Formula	Space group	Functional	Result	measured
FeRhSb5Se	P1, triclinic	r2SCAN+rVV10	net magnetic moment 0.0 μB/atom	-
K2NaAlF6	Fm-3m	PBE0	volume 14 Å³/atom	volume = 13.36 Å³/atom (diffraction)